Computed values

Within hybrid DFT (HSE06), the (100) surface of EuRh2Ge2 (I4/mmm) (6.2 Å film) is found to have a calculated band gap of 0.00 eV.
Within PET-OMAD-S (machine-learned potential), Zr4CN2 (Imma, orthorhombic) is found to have a formation enthalpy of -1.47 eV/atom.
In the lab, KCrS2 (R-3m) shows an ordered moment of 3.04 μB (for Cr, by neutron scattering). KCrS2 (P-3m1, trigonal) was studied in hybrid DFT (HSE06), where its largest atomic spin magnetic moment equals 2.945 Bohr magnetons.
Within DFT (LDA), CaPdPtAu4 (I-4m2) is found to have a density of electronic states g(E) within roughly 0.4 eV on either side of the Fermi level of 0.429 states/eV per atom.
Within HSE12s, nitrogen on the sulfur site (NS) (6-fold site) in Nb3S4 (P6_3/m, hexagonal) (1/16 substitution) is found to have a density of electronic states g(E) within roughly 0.4 eV on either side of the Fermi level of 0.322 states/eV per atom.
Within PET-MAD-S 1.6 (machine-learned potential), Cs2Ga3 (I4/mmm) is found to have an elastic modulus C44 of 17.40 GPa, a VRH Poisson's ratio of 0.186, a polycrystalline longitudinal sound velocity of 3.099 km s⁻¹, a polycrystalline shear wave velocity of 1.924 km s⁻¹ and a Debye temperature ΘD from the average sound velocity of 199.8 K.
Within DFT (r2SCAN), In2Ga2PSb3(11-20) (R-3m, rhombohedral) (4.0-Å-thick slab) is found to have a density of electronic states g(E) within roughly 0.2 eV on either side of the Fermi level of 0.220 states/eV per atom.
TiAg2 (P4/nmm, tetragonal) was studied in PBEsol+DMFT, where its largest screened d-shell local moment in the paramagnetic phase equals 0.117 Bohr magnetons, its largest equal-time local magnetic moment of any d shell equals 1.673 Bohr magnetons and its QP mass enhancement equals 1.121.
HfRhSn (P-62c) was studied in DFT (r2SCAN), where its density of electronic states g(E) within roughly 0.4 eV on either side of the Fermi level equals 0.323 states/eV per atom.
Within BLYP, a neutral vacant niobium site (VNb) in TiNb2Ge6 (C222, orthorhombic) (pure-element reservoirs, 36-atom supercell) (remark: doubtful: it includes the strain energy of another functional's geometry) is found to have a formation energy E_f of 1.83 eV.
Neutral antisite tin on the titanium sublattice (SnTi) (next to 1 Sn and 11 Ti) in Ti8Sn (I4/mmm, tetragonal) (27 atoms/cell) was studied in hybrid DFT (HSE06), where its density of electronic states g(E) within roughly 0.4 eV on either side of the Fermi level equals 0.763 states/eV per atom.
Zirconium on the tantalum site (ZrTa) in TaCoNiAl (F-43m, cubic) (1/8 substitution) was studied in DFT (r2SCAN), where its density of electronic states g(E) within roughly 0.4 eV on either side of the Fermi level equals 0.586 states/eV per atom, its electron spin polarization in an energy window around EF equals -47.50 %, its total magnetic moment per cell equals 12.49 Bohr magnetons and its largest atomic spin magnetic moment equals 1.312 Bohr magnetons.
Within hybrid DFT (HSE06), a neutral vacant lanthanum site (VLa) (site 1 of 2) in La3ZnO6 (Cmc2_1, orthorhombic) (40 atoms/cell) is found to have a density of electronic states g(E) within roughly 0.4 eV on either side of the Fermi level of 0.630 states/eV per atom.
Within PET-OMat-S (machine-learned potential), a neutral Rh-on-Mg antisite (site 2 of 2) in Mg2FeRh4Ge (P4/mmm) (32-atom cell, from the pure elements) is found to have a formation energy E_f of 2.00 eV.
Sc2S2Te (Immm) was studied in DFT-PBEsol, where its formation enthalpy equals -1.72 eV/atom.
In experiments on SbSeBr (SbSI type, Pnma), the band gap is 1.84 eV. Within DFT (LDA), SbSeBr (P3m1, trigonal) is found to have a calculated band gap of 0.78 eV.